First-principles data

Hf2TiGe2 in P4/mbm | PET-OMat-S (machine-learned potential) | volume: 18 Å³ per atom
CsRb3S2 in P-4m2 | r²SCAN | volume: 41 Å³ per atom
schneiderhöhnite (Fe4As5O13) | r²SCAN (remark: not the ground state) | volume: 13 Å³ per atom [observed: volume = 13.43 Å³/atom (diffraction)]
CrRhNi2 in I-4m2 | MACE-MPA-0 (machine-learned potential) | volume: 12 Å³ per atom
WCr2PtC in P4/mmm | r²SCAN | volume: 13 Å³ per atom
Gd4SnPTe2 in Imma, C2/m ordered phase, 46% dissimilar pairs | PET-OMat-S (machine-learned potential) | volume: 29 Å³ per atom
CuZnAs in P6_3mc, biaxial ε∥ = -4.5%, (11-20) plane | GGA-PBEsol | volume: 17 Å³ per atom
PdNb2Se6 in C2/m, biaxial ε∥ = -1.5%, (100) plane | rVV10 | volume: 23 Å³ per atom
ScInSi2O7 in Imma | PET-MAD-S 1.6 (machine-learned potential) | volume: 9 Å³ per atom
HfZrAg8 in C2/m, +3.6% strain applied along the [100] axis | GGA-PBEsol | volume: 18 Å³ per atom
chromium gallium carbide MAX phase | r²SCAN | volume: 11 Å³ per atom
TiCo3Ni5 in Imm2 | GGA-PBEsol | volume: 11 Å³ per atom
CeSF (cerium fluorosulfide) in P4/nmm, biaxial ε∥ = +1.5%, (001) plane | PET-OMat-S (machine-learned potential) | volume: 19 Å³ per atom [observed: unstrained CeSF (P4/nmm): volume = 18.45 Å³/atom (diffraction)]
NiTi in P31m, -1% uniaxial strain along [0001] | EAM (force field) (remark: doubtful) | volume: 14 Å³ per atom [observed: unstrained NiTi (P21/m): volume = 13.69 Å³/atom (diffraction)]
AlTi4W5 in P4/mmm | HSE | volume: 16 Å³ per atom
CoZn in Pmmn | SCAN+rVV10 (remark: doubtful: it relaxed to a cell whose proportions differ from the given one's by over 8%) | volume: 12 Å³ per atom